Within CHGNet 0.3.0 (machine-learned potential), rhombohedral BaBiO3 is found to have a cell volume per atom of 17.2 Å^3/atom. As measured, BaBiO3 (R-3) has a volume of 16.58 Å³/atom (diffraction).